{"formula": "La₁₂Lu₃Ni₂", "sg": "I4/mmm", "xc": "DFT-r2SCAN", "volume per atom [Å³ per atom]": 32.9}
{"formula": "BeAl₂TiO₆", "sg": "P2₁", "xc": "DFT-r2SCAN", "volume per atom [Å³ per atom]": 8.8}
{"formula": "lithium trifluoroberyllate", "sg": "C2/c", "xc": "r²SCAN0", "volume per atom [Å³ per atom]": 9.3}
{"formula": "Gd7Tl3C2", "sg": "Cmmm", "xc": "DFT-r2SCAN", "volume per atom [Å³ per atom]": 24.9}
{"formula": "LaFeO2", "sg": "R-3m", "xc": "r²SCAN+U", "volume per atom [Å³ per atom]": 18.1}
{"formula": "TlAuCl₂", "sg": "I4/mcm", "xc": "DFT-r2SCAN", "volume per atom [Å³ per atom]": 28.4}
{"formula": "BaLuAuSe3", "sg": "Cmcm", "xc": "rev-vdW-DF2", "volume per atom [Å³ per atom]": 25.9}
{"formula": "Hg₂CdO₂", "sg": "C2/m", "xc": "r²SCAN+rVV10", "volume per atom [Å³ per atom]": 16.5}
{"formula": "HfNbSe4", "sg": "R3m", "xc": "r²SCAN+rVV10", "volume per atom [Å³ per atom]": 23.8}
{"formula": "Li₈SnAs", "sg": "P3̄m1", "case": "no spin", "xc": "DFT-PBE", "volume per atom [Å³ per atom]": 17.1}
{"formula": "NbZn", "sg": "R-3m", "xc": "r²SCAN+rVV10", "volume per atom [Å³ per atom]": 15.5}
{"formula": "RhSb2", "sg": "P21/c", "xc": "DFT-r2SCAN", "volume per atom [Å³ per atom]": 22.2, "measured": "volume = 21.58 Å³/atom (diffraction)"}
{"formula": "Li₅Fe₂Si₂O₉", "sg": "C2/m", "xc": "r²SCAN+U", "volume per atom [Å³ per atom]": 7.9}
{"formula": "Ag₂ZnO₂", "sg": "P4₁2₁2", "xc": "DFT-r2SCAN", "volume per atom [Å³ per atom]": 14.1}
{"formula": "Li2BeSiO4", "sg": "Pmn21", "xc": "DFT-r2SCAN", "volume per atom [Å³ per atom]": 8.7, "measured": "Li2BeSiO4 (Pc): volume = 8.88 Å³/atom (diffraction)"}
{"formula": "LiBiO₂", "sg": "Ibam", "xc": "r²SCANh", "volume per atom [Å³ per atom]": 14.6, "measured": "volume = 14.51 Å³/atom (diffraction)"}